BiSbS3 (C2, No. 5), under biaxial strain of +3.6% in the (100) plane by HSE06 -> calculated VBM–CBM gap 1.89 eV
ordered Cd0.5Hg0.5S0.5Se0.5 (Pmm2, No. 25), under biaxial strain of +3.6% in the (001) plane, other dimensions fixed by HSE06 -> calculated VBM–CBM gap 0.71 eV
Cd5SSe4 (R3m) by PBE -> calculated VBM–CBM gap 0.62 eV
wurtzite magnesium monosulfide by PBE -> calculated VBM–CBM gap 3.39 eV
Cs2NaLaCl6 (cesium sodium lanthanum chloride) (Fm-3m, No. 225), with the lattice vectors of Cs2NaInCl6 by rVV10 -> calculated VBM–CBM gap 5.20 eV
cubic BaZrO3 (Pm-3m) by r²SCAN+rVV10 -> calculated VBM–CBM gap 3.70 eV [experiment: band gap = 4.8 eV (cubic perovskite, powder, UV-visible spectroscopy)]
3R-tungsten(IV) sulfide (R3m, No. 160), under uniaxial strain of +1.6% in the [11-20] direction, other dimensions fixed by PBE+D3(BJ) -> calculated VBM–CBM gap 0.92 eV [experiment: unstrained WS2 (3R, R3m): optical gap = 2.07 eV]
RbCaInP2 (P-4m2), -2.4% biaxial strain in the (001) plane by HSE06@PBE -> calculated VBM–CBM gap 1.68 eV
Ag3CuAu2Sn2 (Pm, No. 6) by PW91 -> calculated VBM–CBM gap 0.00 eV
ordered Cd0.5Zn0.5Se0.5Te0.5 (P3m1, No. 156), ε_[1-100] = -4.5%, uniaxial by GW (G0W0 from PBEsol) -> calculated VBM–CBM gap 1.08 eV
ScCu2InO4 (C2/m, No. 12) by MS2 -> calculated VBM–CBM gap 1.16 eV
HfRu2TiO8 (Pmm2), on the lattice of HfZr2TiO8 by optB88-vdW -> calculated VBM–CBM gap 0.45 eV
rutile TiO2 (P42/mnm), +2% uniaxial strain along [100], other dimensions held by revPBE -> calculated VBM–CBM gap 1.82 eV [experiment: unstrained TiO2 (rutile, P42/mnm): band gap = 3.05 eV (crystalline)]
SrSnO3 (strontium tin oxide) (P4/mbm, No. 127), under biaxial strain of -2.25% in the (001) plane by HSE06@PBE -> calculated VBM–CBM gap 3.25 eV [experiment: unstrained SrSnO3 (perovskite, Pnma): optical gap = 4.06 eV]
Al2AsN (Cm, No. 8) by PBE0@PBE -> calculated VBM–CBM gap 2.78 eV
ordered ZnSe0.2Te0.8 (Imm2, No. 44) by TPSS -> calculated VBM–CBM gap 1.24 eV
Se (elemental selenium) (P3121, No. 152), under biaxial strain of -3% in the (0001) plane by PBE+D3(BJ) -> calculated VBM–CBM gap 0.15 eV [experiment: unstrained Se (grey (trigonal), P3121): band gap = 1.8 eV]
Fe4As (Pm-3m, No. 221) by PBEsol -> calculated VBM–CBM gap 0.00 eV
ordered PbS0.5Se0.5 (P4/nmm, No. 129) by rVV10 -> calculated VBM–CBM gap 0.36 eV [experiment: PbS0.5Se0.5 (alloy, Fm-3m): band gap = 0.33 eV (300 K)]
Sr2PdO3 (Immm), +1.5% biaxial strain in the (100) plane by HSE06@PBE -> calculated VBM–CBM gap 1.82 eV
ordered CdSe0.5Te0.5 (C222, No. 21), C222 ordering by r2SCAN -> calculated VBM–CBM gap 1.00 eV
Sr2NCl (strontium nitride chloride) (R-3m, No. 166), under biaxial strain of -4.5% in the (0001) plane by WC -> calculated VBM–CBM gap 1.77 eV
ordered Sn1.5Ge0.5C (P3m1, No. 156), at a pressure of 6 GPa by PBE -> calculated VBM–CBM gap 0.00 eV
ordered Ba0.875Ca0.125PbO3 (Pm-3m, No. 221) by PBE -> calculated VBM–CBM gap 0.00 eV
AgAu2 (Immm) by revPBE -> calculated VBM–CBM gap 0.00 eV
kesterite Cu2ZnSnSe4 (I-4), -0.75% biaxial strain in the (001) plane by PBE0 -> calculated VBM–CBM gap 1.37 eV [experiment: unstrained Cu2ZnSnSe4 (I-4): band gap = 1.0 eV (direct)]
ScNiZn2 (Fm-3m, No. 225), with the lattice vectors of TiNiZn2 by PW91 -> calculated VBM–CBM gap 0.00 eV
Co2OS (R3m, No. 160) by SCAN -> calculated VBM–CBM gap 0.00 eV
C16 Zr2Fe by rev-vdW-DF2 -> calculated VBM–CBM gap 0.00 eV [experiment: band gap = 0 eV (C16, a metal, no gap)]
Na3AlP2 (C2/c, No. 15), under biaxial strain of -4.5% in the (001) plane, other dimensions fixed by PBEsol (remark: doubtful: it relaxed to a cell whose proportions differ from the given one's by over 8%) -> calculated VBM–CBM gap 1.51 eV
BAs (boron monoarsenide) (P63/mmc, No. 194) by r²SCAN+rVV10 (remark: doubtful: so small a gap may close between the k-points) -> calculated VBM–CBM gap 0.06 eV [experiment: BAs (zincblende, F-43m): band gap = 1.82 eV]
CdHgTe2 (Cm) by r²SCANh -> calculated VBM–CBM gap 0.67 eV